WSeTe (space group P63mc), +2% uniaxial strain along [11-20] by optB88-vdW => lowest q = 0 optical phonon frequency ν$_{opt}$ (minus sign if imaginary) 17.95 1/cm
Ba$_{2}$CaCl$_{6}$ (space group I4/mmm) by GGA-PBE => m$_{e}$* 0.44 m₀
hexagonal lanthana (space group P$\bar{3}$m1), uniaxial [0001] strain of -2% by GW (G0W0@PBEsol) => computed band gap 5.34 eV; vs lab value: unstrained La2O3 (P-3m1): band gap 6.0 eV
Zr2CN (space group R-3m), +0.75% biaxial strain in the (0001) plane by GGA-PBEsol => strain perpendicular to the (0001) plane -0.481 %
CuPt-ordered Ga$_{2}$PAs by PET-OMat-S+D3(BJ) (machine-learned potential) => elastic stiffness c44 39.36 GPa, Poisson's ratio (Voigt–Reuss–Hill average) 0.253, Vickers hardness (empirical model) 6.663 GPa, speed of sound (longitudinal, polycrystalline) 5.309 km s⁻¹, isotropic aggregate V$_{S}$ 3.054 km s⁻¹, Debye temperature from elastic constants 362.9 K
BaSnS$_{2}$ (space group P2$_{1}$/c), uniaxial [010] strain of -1% by MACE-MPA-0 (machine-learned potential) => cell volume per atom 30.4 Å³/atom; vs lab value: unstrained BaSnS2 (P21/c): volume 28.57 Å³/atom (diffraction)
Cu$_{2}$WS$_{4}$ (copper tungsten sulfide), nanosheet by WC => E$_{vac}$ − E$_{CBM}$ 4.08 eV
Sn$_{3}$GeO$_{4}$ (space group P2$_{1}$), under biaxial strain of -3% in the (010) plane by rev-vdW-DF2 => a-axis lattice constant 3.748 Å, lattice parameter b 11.83 Å, lattice parameter c 6.218 Å, density 5.935 g/cm^3, nearest-neighbor distance averaged over all atoms 2.040 Å, shortest Ge nearest-neighbour distance 1.926 Å
LiPNF (space group R3m) by PBE+D3(BJ) => ΔE$_{f}$ -1.24 eV atom⁻¹
Ta$_{2}$O$_{5}$ (tantala) (space group Pmm2) by LDA => cell volume per atom 12.2 Å³/atom; vs lab value: Ta2O5 (Pmmm): volume 12.73 Å³/atom (diffraction)
perovskite KMgF3 (space group Pm-3m) by PET-OMat-S (machine-learned potential) => cell volume per atom 13.3 Å³/atom; vs lab value: volume 12.67 Å³/atom (diffraction)
SiSSe (space group P3m1), at the lattice parameters of GeSSe by PBE0 => computed band gap 2.14 eV
Ni$_{2}$TaSi (space group P4mm) by PW91 => cell volume per atom 12.9 Å³/atom
HfTaSe$_{4}$ (space group C2/m) by PBE+D3(BJ) => cell volume per atom 22.4 Å³/atom
Ba$_{3}$Ru$_{2}$O$_{7}$ (space group I4/mmm), uniaxial [001] strain of -2% by GGA-PBEsol => spin polarization around the Fermi energy -14.57 %, strain energy 1.284 meV per atom, uniaxial tensile stress (negative in compression) -1.786 GPa
Zn$_{2}$FeSi (space group Fm$\bar{3}$m) by GGA-PBE (remark: not the ground state) => density 6.412 g/cm^3, nearest-neighbor distance averaged over all atoms 2.623 Å, a-axis lattice constant 6.059 Å, average of the 8 shortest interatomic distances from the Zn site 2.623 Å